Calculated properties

Calculations on Y4Zr4Bi3Sb (space group Amm2) with PBEsol yield a formation energy per atom of -0.71 eV per atom.

With PET-OMAD-S (machine-learned potential), we obtain for orthorhombic Cd5PbSe2Sn4Te8 (space group Amm2, orthorhombic) a formation energy per atom of -0.30 eV per atom.

With HSE06, we obtain for orthorhombic Ca2MgSTe2 (space group Immm, orthorhombic) a formation energy per atom of -1.64 eV per atom.

Calculations on Zr3Ti3Sn2Si (space group P-62m) with r2SCAN yield a formation energy per atom of -0.69 eV per atom.

Calculations on Ag3Zn6GaB2O12 (space group I222) with r2SCAN yield a formation energy per atom of -1.59 eV per atom.

Calculations on monoclinic ordered Bi2Se0.5Te2.5 (space group C2/m, monoclinic) with mBEEF (remark: doubtful: it includes the strain energy of another functional's geometry) yield a formation energy per atom of -0.13 eV per atom.

Calculations on tetragonal Bi3InNi2 (space group P42/mcm, tetragonal) with HSE06 yield a formation energy per atom of -0.01 eV per atom.

With PBEsol, we obtain for cubic Laves phase Ni2Zr a formation energy per atom of -0.44 eV per atom.

Calculations on tetragonal ordered Hf1.5Zr0.5Pd (space group P4mm, tetragonal) with rev-vdW-DF2 (remark: doubtful: it includes the strain energy of another functional's geometry) yield a formation energy per atom of -0.53 eV per atom.

Calculations on tetragonal ordered ScAs0.375P0.125Sb0.5 (space group I4/mmm, tetragonal) with r2SCAN yield a formation energy per atom of -1.31 eV per atom.

With r2SCAN, we obtain for monoclinic FeSc5 (space group C2/m, monoclinic) a formation energy per atom of 0.04 eV per atom.

Calculations on monoclinic ordered BaAs1.5P1.5 (space group Cm, monoclinic) with r2SCAN yield a formation energy per atom of -0.77 eV per atom.

With LDA, we obtain for a sheet of tetragonal CuSTl (space group P4/nmm, tetragonal) (1L nanosheet) a formation energy per atom of -0.25 eV per atom.

Calculations on orthorhombic Ag3CoTi4 (space group C222, orthorhombic) with PBEsol yield a formation energy per atom of 0.09 eV per atom.

Calculations on tetragonal Si4Ti5 (space group P41212, tetragonal) with N12 (remark: doubtful: it includes the strain energy of another functional's geometry) yield a formation energy per atom of -1.04 eV per atom. Experimentally, it has a formation enthalpy of -707 kJ/mol (direct reaction calorimetry).

Calculations on tetragonal Cd4MnS4Se (space group I-4, tetragonal) with PBEsol yield a formation energy per atom of -0.59 eV per atom.

With vdW-DF, we obtain for tetragonal ZnIn2Se4 (zinc indium selenide) (space group P-42m, tetragonal) a formation energy per atom of -0.65 eV per atom.

With rev-vdW-DF2, we obtain for orthorhombic Bi3O4S8Sc5 (space group Imm2, orthorhombic) a formation energy per atom of -1.84 eV per atom.

With r2SCAN+D3(BJ), we obtain for monoclinic ordered ScSbS1.5Te1.5 (space group Pm, monoclinic) a formation energy per atom of -0.98 eV per atom.

Calculations on orthorhombic PbRb4SnZn2 (space group Amm2, orthorhombic) with PBEsol yield a formation energy per atom of -0.12 eV per atom.

Calculations on TiTaSb (space group I4/mmm) with r2SCAN+SOC yield a formation energy per atom of -0.39 eV per atom.

With LDA, we obtain for cubic Au8FeMn3Zn4 (space group Pm-3m, cubic) (remark: doubtful: it includes the strain energy of another functional's geometry) a formation energy per atom of 0.00 eV per atom.

With MACE-MPA-0 (machine-learned potential), we obtain for tetragonal BiIn4Sb3 (space group I4mm, tetragonal) a formation energy per atom of -0.01 eV per atom.

Calculations on orthorhombic Ag2GeS2Se (space group Cmc21, orthorhombic) with PET-OMat-S (machine-learned potential) yield a formation energy per atom of -0.23 eV per atom.